Simulation summary

rev-vdW-DF2 gives the Mg-Zr compound MgZr3 [Pmm2] a ⟨vF⟩ of 2.066 10⁵ m/s. HSE12 predicts that Mn2Ge (manganese germanide) [P6_3/mmc] (remark: doubtful) has a lowest ω_opt(Γ) (< 0 if imaginary) of 71.45 cm-1. LDA gives HfTa2N (hafnium tantalum nitride) [P4/nmm] (at 6 GPa) an electronic DOS in a window of about ±0.2 eV centered on the Fermi energy of 0.656 states/eV per atom. HSE06+D3 gives BCl [P4_2/nmc] (at 0.5 GPa) an atomic volume of 22 Å^3/atom. Experimentally, BCl (P42/nmc) at ambient pressure has a volume of 22.29 Å³/atom (diffraction). PBEsol+D3(BJ) gives cinnabar-type mercury(II) selenide [P3_221] (-1.5% biaxial strain in the (11-20) plane) an atomic volume of 23 Å^3/atom. In experiments on unstrained HgSe (F-43m), the volume is 27.98 Å³/atom (diffraction). r2SCAN predicts that the Mo-Al compound Mo2Al [Fmmm] has an atomic volume of 15 Å^3/atom. vdW-DF3-opt1 gives Hg2OS [Cm] (on the lattice of Cd2OS) an electronic DOS in a window of about ±0.2 eV centered on the Fermi energy of 0.073 states/eV per atom. PBEsol predicts that BaCdOS [P6_3mc] has a Hill-averaged shear modulus GH of 21.97 GPa, a VRH-averaged elastic modulus E of 58.36 GPa, a second-order elastic constant C11 of 96.08 GPa, a second-order elastic constant C12 of 51.45 GPa and a second-order elastic constant C13 of 41.66 GPa.